Calculated properties

Within MGGAC, the (001) surface of Mg5Ga2 [C2/c] (11.3 Å film) is found to have an E_vac − EF of 3.90 eV.
The (100) surface of Mg2Zn3S4Se [Imm2] (7.8 Å film) was studied in HISS, where its CBM depth below vacuum equals 3.04 eV.
Within HSE06, WRu5(10-10) surface [P-62m, hexagonal] (16.3-Å-thick slab) is found to have a mean density of states in a window of roughly ±0.2 eV centred on EF of 0.773 states/eV per atom.
Within HSE06, Nb2Rh3Zn(110) surface [P4/mmm, tetragonal] (8.1-Å-thick slab) is found to have a calculated energy gap of 0.00 eV.
Within SG4, a Hf dopant on a Zr site in ZrAgCu [P-6m2, hexagonal] (sublattice concentration 1/12) (remark: doubtful: it includes the strain energy of another functional's geometry) is found to have a substitutional energy of 0.15 eV.
Within SevenNet-0 (machine-learned potential), Ru2CoCuAl2 [P4/mmm, tetragonal] is found to have a C44 of 95.83 GPa, a νH of 0.383, a vL (polycrystal) of 5.937 km/s, a transverse acoustic velocity vT in polycrystalline form of 2.585 km/s and a Debye temperature ΘD from the average sound velocity of 369.7 K.
Within PBEsol, galena (PbS) [Fm-3m] is found to have a Hill shear modulus of 33.07 GPa, a Hill-averaged Young's modulus of 83.83 GPa, a C11 of 148.4 GPa, a C12 of 15.92 GPa, a C44 of 19.96 GPa and a νH of 0.267. Experimentally, PbS (Fm-3m) has a shear modulus of 34.3 GPa (treated as isotropic solid), a Young's modulus of 84 GPa (cubic, polycrystal, 293 K), a C11 of 127 GPa (galena, single crystal, 298 K), a C12 of 29.8 GPa (cubic), a C44 of 23 GPa (300 K) and a Poisson's ratio of 0.27 (polycrystal, PECS sintered).
V3Cr2Al2 [R-3m, rhombohedral] was studied in GAM (remark: doubtful), where its mean density of states in a window of roughly ±0.4 eV centred on EF equals 0.814 states/eV per atom, its degree of spin polarisation around EF equals 9.60 % and its maximum atom-resolved spin moment equals 1.910 μB.
Hf6InN [R-3] was studied in PBEsol, where its wavenumber of the lowest-lying optical phonon at the Brillouin zone centre (negative if imaginary) equals 56.38 cm-1.
Rh3Cu(11-20) surface [P-6m2, hexagonal] (4.0-Å-thick slab) was studied in r2SCAN+SOC, where its E_vac − EF equals 4.28 eV.
Within BEEF-vdW, a neutral In vacancy defect (site 1 of 2) in Sc3In2AlN6 [Pmm2, orthorhombic] (48-atom host supercell) (remark: doubtful: the moment doesn't fit the electron count, so bands are partly filled on this k-mesh) is found to have a total spin moment per cell of 1.167 μB and a maximum atom-resolved spin moment of 0.083 μB.
A neutral Cd vacancy defect (next to 4 Te) in ordered Mg0.2Cd0.8Se0.4Te0.6 [Cm, monoclinic] (30-atom supercell, referenced to the pure elements) was studied in AM05 (remark: doubtful: it includes the strain energy of another functional's geometry), where its E_f equals 2.60 eV.
YPdBi2(100) surface [P4/nmm, tetragonal] (9.2-Å-thick slab) was studied in PBEsol, where its mean nearest-neighbour (NN) spacing equals 2.872 angstrom, its film thickness t from the outermost nuclear positions equals 7.855 angstrom and its shortest interatomic distance equals 2.718 angstrom.
The (010) surface of In2GaSb3 [Imm2] (20.3 Å film) was studied in PBEsol, where its surface energy equals 0.47 J/m2.
W3GeSi5 [I4mm] was studied in r2SCAN+SOC (remark: doubtful: it includes the strain energy of another functional's geometry), where its E_form equals -0.20 eV per atom.
A neutral As-on-In antisite in InGa2As3 [Pmm2, orthorhombic] (24-atom host supercell) was studied in r2SCAN, where its average outward breathing displacement of the defect's nearest neighbours equals -0.001 angstrom and its maximum host-atom displacement equals 0.054 angstrom.